DFT results

Task: estimate the r2SCAN+U result for Ca3Fe2Re2O12 (space group P1).
Answer: density ρ 5.83 g/cm3 and decomposition energy (negative if stable) 29 meV/atom

Task: estimate the DFT (PBEsol) result for Zr<sub>3</sub>AsTe<sub>3</sub> (space group P2<sub>1</sub>/m).
Answer: bulk elastic modulus 63 GPa

Q: What does an optimally tuned hybrid with spin-orbit coupling give for chalcopyrite-type CuPN<sub>2</sub>?
A: The calculated VBM–CBM gap is 3.84 eV.

Q: What does RPBE give for Zr2ZnAl3 (space group R-3m) (remark: −2.39 eV on another face)?
A: The DFT (RPBE) adsorption energy for O* is -2.08 eV.

Task: estimate the r2SCANh result for Ag4SnSe5 (space group P1).
Answer: formation energy per atom -0.21 eV/atom

Task: estimate the r2SCAN+rVV10 result for the (102) surface of YZnPO (space group P4/nmm).
Answer: surface formation energy 0.98 J m-2

Q: What does r2SCAN meta-GGA give for a dilute Sn solute in HfTaC2 (space group R-3m)?
A: The enthalpy of solution of Sn is 4.05 eV, the solution energy of Sn at the solubility limit is 4.05 eV and the Sn solute misfit volume ΔV is 4.3 Å3.

Q: What does r2SCAN meta-GGA give for ZrTaN (space group P3m1)?
A: The bulk elastic modulus is 230 GPa.

Task: estimate the r2SCAN+rVV10 result for AuVP<sub>2</sub>Se<sub>6</sub> (space group P1).
Answer: E<sub>exf</sub> 17.2 meV/Å^2

Task: estimate the HSE06 hybrid DFT result for SiTe (space group R3m).
Answer: calculated minimum vertical gap between the valence and conduction bands 0.31 eV

Task: estimate the r2SCAN meta-GGA result for a (011)-oriented surface of ordered Na<sub>0.5</sub>Li<sub>0.5</sub>AgGe (space group Imm2).
Answer: H<sub>2</sub> adsorption energy ΔE<sub>ads</sub> in the molecular state from r2SCAN -0.07 eV

Q: What does B3LYP give for Ba<sub>7</sub>GaTa<sub>16</sub>O<sub>48</sub> (space group Cm)?
A: The formation energy per atom is -3.22 eV/atom.

Task: estimate the r2SCAN meta-GGA result for Pr<sub>7</sub>Pt<sub>3</sub> (space group P6<sub>3</sub>mc).
Answer: cell volume per atom 29.7 Å³ per atom

Task: estimate the HSE06 hybrid DFT result for Cu<sub>2</sub>MgSnTe<sub>4</sub> (space group I-4).
Answer: calculated VBM–CBM gap 0.71 eV

Task: estimate the r2SCAN meta-GGA result for the (100) surface of LaCuOS (space group P4/nmm).
Answer: surface formation energy 0.83 J m-2

Q: What does r2SCAN+rVV10 give for a (210)-oriented surface of half-Heusler ZrPdSn?
A: The surface formation energy is 2.09 J m-2.

Q: What does r2SCAN+rVV10 give for CsCu2Se3 (space group C2/m)?
A: The density ρ is 5.06 g/cm3, the decomposition energy (negative if stable) is 189 meV/atom and the cohesive energy per atom is 3.25 eV/atom.

Q: What does r2SCAN+rVV10 give for SrMg<sub>6</sub>Zn<sub>3</sub> (space group C2/m)?
A: The bulk elastic modulus is 44 GPa.

Q: What does r2SCAN meta-GGA give for Al<sub>7</sub>VW<sub>12</sub>O<sub>48</sub> (space group P1)?
A: The magnetic moment is 0.00 μB/atom.

Q: What does r2SCAN+rVV10 give for CaBi<sub>2</sub> (space group Cmcm)?
A: The formation energy per atom is -0.64 eV/atom.

Q: What does r2SCAN+rVV10 give for Ac<sub>2</sub>InTe (space group R-3m)?
A: The magnetic moment is 0.00 μB/atom.

Q: What does r2SCAN meta-GGA give for Pd5Au2Ga (space group I4/mmm)?
A: The density ρ is 13.42 g/cm3, the decomposition energy (negative if stable) is 16 meV/atom, the cohesive energy per atom is 4.07 eV/atom and the D(E<sub>F</sub>) is 0.75 per eV per atom.

Task: estimate the r2SCAN meta-GGA result for a (110)-oriented surface of Nb<sub>8</sub>Mn (space group I4/mmm).
Answer: r²SCAN adsorption energy of H -1.06 eV, r²SCAN adsorption energy of O -2.71 eV and hydrogen adsorption energy minus oxygen adsorption energy with the r2SCAN meta-GGA functional 1.65 eV

Task: estimate the r2SCAN meta-GGA result for the (010) surface of Sr3P4 (space group Fdd2).
Answer: ionisation energy 3.35 eV

Task: estimate the r2SCAN meta-GGA result for ScMnPt<sub>2</sub> (space group I4/mmm).
Answer: G 42 GPa and Young's modulus of elasticity 115 GPa

Task: estimate the r2SCAN meta-GGA result for SrPr<sub>4</sub>Sn<sub>15</sub> (space group P4/mmm).
Answer: bulk elastic modulus 57 GPa

Task: estimate the r2SCAN meta-GGA result for BaMg2Ge2 (space group I4/mmm).
Answer: cell volume per atom 24.7 Å³ per atom
Measurements on it find a volume of 24.71 Å³/atom (diffraction).

Q: What does r2SCAN meta-GGA give for Ta2NbS6 (space group C2/m) (remark: the magnetic order is undecided)?
A: The maximum local magnetic moment is 0.25 μ_B, the magnetic polarization J is 0.00 T, the magnitude of the spin polarisation of the Fermi-level density of states is 0.00 % and the E(lowest non-FM order) − E(FM) is -2 meV per magnetic atom.

Q: What does r2SCAN meta-GGA give for ScHf2N3 (space group P-3m1)?
A: The magnetic moment is 0.00 μB/atom.

Q: What does r2SCAN+rVV10 give for a (110)-oriented surface of TaIr<sub>5</sub>Al<sub>4</sub> (space group P4/mmm)?
A: The work function Φ is 5.09 eV.

Q: What does r2SCAN+rVV10 give for Ti<sub>4</sub>N<sub>3</sub> (space group P6<sub>3</sub>mc)?
A: The calculated VBM–CBM gap is 0.00 eV.

Task: estimate the r2SCAN+U result for Y4Ti3SnO14 (space group R-3m).
Answer: cell volume per atom 12.0 Å³ per atom